DFT results

| Formula | Symmetry | Case | Method | Remark | Calculated bandgap [eV] | experiment |
|---|---|---|---|---|---|---|
| ordered Mg₀.₇₅Zn₀.₂₅S₀.₅Se₀.₅ | P3m1, trigonal | - | DFT (LDA) | - | 1.81 | - |
| wurtzite CdSe | - | - | DFT-HSE06 | - | 1.62 | band gap 1.8 eV (0 K) |
| Mo1 S1 Se1 | P6̄m2, hexagonal | under biaxial strain of -0.8% in the (0001) plane | DFT-HSE06 | - | 1.23 | Mo1 S1 Se1 (P3m1): optical gap 1.68 eV (film, 1 layer, photoluminescence) |
| Cu3O2Se | P-6m2 | at 5 GPa | r2SCAN+rVV10 | - | 0.00 | - |
| Mg2SeS | P-4m2 | - | LDA (VWN) | - | 2.61 | - |
| Bi2 Te3 | - | 2D sheet | RPBE+D3 | - | 1.06 | - |
| SnBr4 | P-43m | - | DFT (LDA) | - | 1.25 | - |
| Ag3 Au3 Cu2 | P4̄m2, tetragonal | under biaxial strain of -1.5% in the (001) plane | DFT-PBE | - | 0.00 | - |
| A15 Cr₃Si | - | under biaxial strain of -2% in the (110) plane | DFT-PBEsol | - | 0.00 | unstrained Cr3Si (A15, Pm-3n): band gap 0 eV (metallic, no gap) |
| ordered Sn₀.₅Ge₀.₅S₀.₅Te₀.₅ | R3m, rhombohedral | - | WC | - | 0.19 | - |
| ZrPtS4 | P2/m | +3% uniaxial strain along [010] | GW (G0W0@PBE) | - | 1.15 | - |
| O1 Te2 Y2 | P6̄m2, hexagonal | - | DFT-PBEsol | - | 0.50 | - |
| O3 Pb2 Zn1 | C2/m, monoclinic | using the Sn₂ZnO₃ cell parameters | HSE06@PBE | - | 2.10 | - |
| Ga1 S1 | R3̄m, rhombohedral | +2.4% equibiaxial strain in (0001), other strain components zero | DFT-PBE | - | 0.93 | Ga1 S1 (3-layer polytype, R-3m): band gap 2.55 eV (film, room-temperature photoluminescence) |
| Pd1 Pt1 Si2 | Pmn2₁, orthorhombic | under biaxial strain of +1.6% in the (100) plane | DFT-PBE | - | 0.00 | - |
| Al3 As8 P3 | P6̄, hexagonal | - | DFT-PBEsol | - | 0.00 | - |
| Hf2 Nb1 O8 Zr1 | P4̄m2, tetragonal | - | optB88-vdW | - | 0.00 | - |
| L12 ZrIr₃ | Pm3̄m, cubic | under biaxial strain of +0.5% in the (001) plane | PW91 | - | 0.00 | - |
| ordered Cs₀.₅Rb₁.₅Se₃ | Cm, monoclinic | - | HSE06@PBE | doubtful: the step to a band edge, which was taken from another method's bands, may not hold here | 1.45 | - |
| ordered Ga₀.₇₅Al₀.₂₅P₀.₅As₀.₅ | Pm, monoclinic | under biaxial strain of -0.8% in the (001) plane | HSE06@PBE | - | 1.86 | - |
| tetragonal BiOCl | - | -2% [001] uniaxial strain | HSE06@PBE | - | 3.63 | unstrained BiOCl (P4/nmm): band gap 3.4 eV (optical gap) |
| beta-quartz-type BeF₂ | - | - | PBE0@PBE | - | 11.14 | - |
| GeBi2Se2Te2 | I-4m2 | at 2 GPa | DFT-PBEsol | - | 0.00 | - |
| Mo2 W5 | Fmmm, orthorhombic | +2.4% [010] uniaxial strain | DFT-r2SCAN | - | 0.00 | - |
| InGaSeTe | R3m | -3% biaxial strain in the (0001) plane | DFT (LDA) | - | 0.73 | - |
| rutile VO2 | P42/mnm | - | DFT-PBE | - | 0.00 | VO2 (P21/c): band gap 0.6 eV |
| Ag1 Li1 O6 Ta2 | R32, rhombohedral | - | DFT-PBEsol | - | 1.91 | - |
| O5 Pb1 Se2 | P2₁/c, monoclinic | - | DFT-PBE | - | 3.18 | - |
| α-Zr | - | +3.38% shear deformation between [0001] and [11̄00] | DFT-r2SCAN | - | 0.00 | unstrained Zr (hexagonal, P63/mmc): band gap 0 eV (a metal, no gap) |
| NbMoSe4 | Cm | - | rev-vdW-DF2 | - | 0.00 | - |
| ordered Hf₀.₅Zr₀.₅O₂ | Pc, monoclinic | under biaxial strain of -1% in the (001) plane | HSE06@PBE | - | 6.03 | - |
| η-AuSn4 | Ccce | - | vdW-DF | - | 0.00 | - |